Computed values

LiPd4AuAl2 intermetallic (R-3m, No. 166) by PET-OMat-S (machine-learned potential) => ΔH_f -0.69 eV per atom
B4C4CaTi (P4/m, No. 83), -2% biaxial strain in the (001) plane by DFT-PBEsol => perpendicular strain ε_⊥ along the (001) normal 0.317 %
RuRh4Al5 (P4/m) by DFT-PBE => density of states within about 0.2 eV of the Fermi energy 0.158 states/eV per atom
K2PtCl6-type Cl6Rb2Ti by DFT-PBE => volume 30.0 Å^3/atom; vs experimental value: volume = 27.13 Å³/atom (diffraction)